DFT results

formula  space group  system  method  remark  result  expt.
plutonium germanide PuGe₂  C2/c, monoclinic  -  PBEsol  -  cell length a 5.597 Å; lattice constant b 5.593 Å; cell parameter along the c axis 8.321 Å; ρ 10.54 g/cm3  PuGe2 (ThSi2 type, I41/amd): density = 10.98 g/cm³ (X-ray)
Na₅H₄F  R-3m, rhombohedral  biaxial ε_∥ = -0.5%, (0001) plane  HSE06  -  cell length a 3.354 Å; cell parameter along the c axis 41.39 Å; ρ 1.705 g/cm3; mean NN distance 2.374 Å; minimum first-shell distance around H 2.384 Å; distance from hydrogen to the furthest atom in its first coordination sphere 2.386 Å  -
C₁₈H₁₄O₂Se₂  P-1, triclinic  pressure: 4 GPa  r²SCAN+D3(BJ)  -  cell length a 3.551 Å; lattice constant b 9.593 Å; cell parameter along the c axis 10.05 Å; ρ 2.190 g/cm3; mean NN distance 1.171 Å; minimum first-shell distance around Se 1.857 Å  -
intermetallic Pt₇In₃  C2/m, monoclinic  pressure: 10 GPa  r2SCAN  -  cell length a 14.37 Å; lattice constant b 4.022 Å; cell parameter along the c axis 5.635 Å; ρ 17.92 g/cm3; mean NN distance 2.761 Å; minimum first-shell distance around Pt 2.730 Å  -
V5Te4  I4/m  at 6 GPa  r2SCAN  doubtful: the run may have ended in a false, metastable or unconverged electronic or spin state  cell length a 9.429 Å; cell parameter along the c axis 3.891 Å; ρ 7.346 g/cm3; mean NN distance 2.617 Å; minimum first-shell distance around V 2.502 Å; distance from vanadium to the furthest atom in its first coordination sphere 2.778 Å  -
intermetallic Nb₂VPt  P4₂/mmc, tetragonal  ferromagnetically ordered  PBEsol  -  cell length a 5.043 Å; cell parameter along the c axis 4.990 Å; ρ 11.30 g/cm3; mean NN distance 2.572 Å  -
In4Ga2AlP7  R3m  -  r2SCAN  -  cell length a 4.038 Å; cell parameter along the c axis 69.47 Å; ρ 4.279 g/cm3; mean NN distance 2.428 Å; minimum first-shell distance around P 2.354 Å; distance from phosphorus to the furthest atom in its first coordination sphere 2.561 Å  -
magnesium vanadium oxide MgV₅O₁₂  C2, monoclinic  uniaxially strained by -1% along [100]  HSE06  -  cell length a 9.897 Å; lattice constant b 9.071 Å; cell parameter along the c axis 5.781 Å; ρ 3.215 g/cm3; mean NN distance 1.713 Å; minimum first-shell distance around Mg 2.048 Å  -
In₄SiS₄  Cc, monoclinic  -  PBEsol  -  cell length a 13.69 Å; lattice constant b 10.85 Å; cell parameter along the c axis 6.563 Å; ρ 4.657 g/cm3; mean NN distance 2.439 Å; cell angle beta (conventional cell) 115.7 deg  -
sodium lithium zinc sulfide NaLiZnS₂  P3m1, trigonal  biaxial ε_∥ = -0.75%, (0001) plane  HSE06  -  cell length a 3.928 Å; cell parameter along the c axis 6.828 Å; ρ 2.902 g/cm3; mean NN distance 2.442 Å; minimum first-shell distance around S 2.320 Å; distance from sulfur to the furthest atom in its first coordination sphere 2.582 Å  unstrained NaLiZnS2 (P-3m1): density = 2.885 g/cm³ (calculated from X-ray cell)
hafnium tantalum nitride Hf₃Ta₂N₅  C2/m, monoclinic  -  r2SCAN  -  cell length a 10.60 Å; lattice constant b 3.155 Å; cell parameter along the c axis 7.665 Å; ρ 14.37 g/cm3; mean NN distance 2.207 Å; cell angle beta (conventional cell) 119.2 deg  -
cadmium mercury selenide CdHgSe₂  P4/mmm, tetragonal  pressure: 1.5 GPa  r2SCAN  -  cell length a 3.991 Å; cell parameter along the c axis 17.31 Å; ρ 8.508 g/cm3; mean NN distance 2.819 Å; minimum first-shell distance around Cd 2.810 Å; distance from cadmium to the furthest atom in its first coordination sphere 2.834 Å  -
KIn2TiCl6  R3  -  PBEsol  -  cell length a 7.445 Å; cell parameter along the c axis 17.99 Å; ρ 3.054 g/cm3; mean NN distance 2.599 Å  -
chromium cobalt palladium nitride CrCo₂PdN  P4/mmm, tetragonal  uniaxially strained by +2.4% along [001]  r2SCAN  -  cell length a 3.771 Å; ρ 8.412 g/cm3; mean NN distance 2.068 Å; mean lateral strain ε_lat -0.623 %  -
Cu₂ZnGeTe₄  I-4, tetragonal  uniaxially strained by +0.5% along [001]  r2SCAN  -  cell length a 6.012 Å; cell parameter along the c axis 12.05 Å; ρ 5.913 g/cm3; mean NN distance 2.581 Å; minimum first-shell distance around Te 2.556 Å; distance from tellurium to the furthest atom in its first coordination sphere 2.647 Å  unstrained Cu2ZnGeTe4 (stannite, I-42m): density = 6.067 g/cm³ (300 K, X-ray)
intermetallic CoFe  C2/m, monoclinic  biaxial ε_∥ = -1.5%, (001) plane  PBEsol  -  cell length a 8.651 Å; lattice constant b 2.389 Å; cell parameter along the c axis 4.218 Å; ρ 9.855 g/cm3; mean NN distance 2.346 Å; minimum first-shell distance around Co 2.346 Å  unstrained CoFe (phase not stated): density = 8.3 g/cm³ (Permendur, nominal 50% Co)
CH5NS2  Pc  at 4 GPa  HSE06+D3  -  cell length a 3.777 Å; lattice constant b 5.183 Å; cell parameter along the c axis 9.956 Å; ρ 1.622 g/cm3; mean NN distance 1.184 Å  -
intermetallic PdAg₂Sn₄  C2/m, monoclinic  -  r2SCAN  -  cell length a 13.05 Å; lattice constant b 4.346 Å; cell parameter along the c axis 5.721 Å; ρ 8.423 g/cm3; mean NN distance 2.750 Å; cell angle beta (conventional cell) 104.3 deg  -
C16H24B2P2  P-1  at 0.5 GPa  r²SCAN+D3(BJ)  -  cell length a 6.597 Å; lattice constant b 7.477 Å; cell parameter along the c axis 8.802 Å; ρ 1.269 g/cm3; mean NN distance 1.155 Å; minimum first-shell distance around P 1.801 Å  C16H24B2P2 (P-1): a = 6.761, b = 7.616, c = 9.075 Å (single crystal, 99 K, single-crystal X-ray diffraction, on the paper's own axes)
Au2In2Sb  P-3m1  -1% biaxial strain in the (0001) plane  r2SCAN  -  cell length a 4.415 Å; cell parameter along the c axis 7.116 Å; ρ 10.30 g/cm3; mean NN distance 2.808 Å; minimum first-shell distance around Au 2.770 Å; distance from gold to the furthest atom in its first coordination sphere 3.031 Å  -
Ag9Zn  Pmmm  -  r2SCAN  doubtful: the k-mesh, or the interpolation on it, may be too coarse  cell length a 2.892 Å; lattice constant b 4.041 Å; cell parameter along the c axis 14.52 Å  -
intermetallic RhCo₃Ni₂  Amm2, orthorhombic  biaxial ε_∥ = -2.4%, (001) plane  PBEsol  -  cell length a 3.941 Å; lattice constant b 7.365 Å; cell parameter along the c axis 4.439 Å; ρ 10.24 g/cm3; mean NN distance 2.424 Å; minimum first-shell distance around Ni 2.413 Å  -
ZrTa5B6  C2/m  -1% biaxial strain in the (001) plane  r2SCAN  -  cell length a 10.77 Å; lattice constant b 3.242 Å; cell parameter along the c axis 9.276 Å; ρ 11.97 g/cm3; mean NN distance 2.284 Å; minimum first-shell distance around Ta 2.268 Å  -
ScZrBi  I4/mmm  -  r2SCAN  -  cell length a 4.242 Å; cell parameter along the c axis 16.21 Å; ρ 7.862 g/cm3; mean NN distance 3.009 Å  -
intermetallic ZrPd₆Ga  Amm2, orthorhombic  biaxial ε_∥ = +1%, (001) plane  r2SCAN  -  cell length a 7.927 Å; lattice constant b 5.658 Å; cell parameter along the c axis 16.63 Å; ρ 10.68 g/cm3; mean NN distance 2.739 Å; minimum first-shell distance around Pd 2.651 Å  -
TeAsCl  P3m1  -  HSE06+D3  -  cell length a 3.875 Å; cell parameter along the c axis 6.183 Å; ρ 4.915 g/cm3; mean NN distance 2.745 Å  -
LaF3  P63/mmc  -  HSE06  -  cell length a 4.157 Å; cell parameter along the c axis 7.342 Å; ρ 5.920 g/cm3; mean NN distance 2.409 Å  a = 4.148, c = 7.354 Å (diffraction); LaF3 (P-3c1): density = 5.941 g/cm³ (single crystal, 299 K)
CaLaIrZn  Amm2  -2.25% uniaxial strain along [001]  r2SCAN  -  cell length a 4.168 Å; lattice constant b 4.198 Å; cell parameter along the c axis 11.12 Å; ρ 7.448 g/cm3; mean NN distance 2.828 Å; minimum first-shell distance around Ca 3.082 Å  -
Co4AuSn5  P4/mmm  -  PBEsol  -  cell length a 3.095 Å; cell parameter along the c axis 16.99 Å; ρ 10.47 g/cm3; mean NN distance 2.721 Å  -
ruthenium cobalt nickel silicide RuCo₂Ni₂Si₁₀  R3m, rhombohedral  -  r2SCAN  -  cell length a 3.777 Å; cell parameter along the c axis 47.65 Å; ρ 5.222 g/cm3; mean NN distance 2.302 Å  -
C₆H₂Cl₂O₄  P2₁/c, monoclinic  biaxial ε_∥ = -1%, (001) plane  HSE06+D3  -  cell length a 7.550 Å; lattice constant b 5.391 Å; cell parameter along the c axis 10.45 Å; ρ 1.964 g/cm3; mean NN distance 1.255 Å; minimum first-shell distance around C 1.225 Å  C6H2Cl2O4 (P21/c): a = 7.534 Å (single crystal, 100 K, single-crystal X-ray diffraction, on the paper's own axes)
intermetallic Mg₅PrY₂  I4/mmm, tetragonal  -  PBEsol  -  cell length a 5.267 Å; cell parameter along the c axis 14.82 Å; ρ 3.557 g/cm3; mean NN distance 3.178 Å; minimum first-shell distance around Pr 3.190 Å; distance from praseodymium to the furthest atom in its first coordination sphere 3.190 Å  -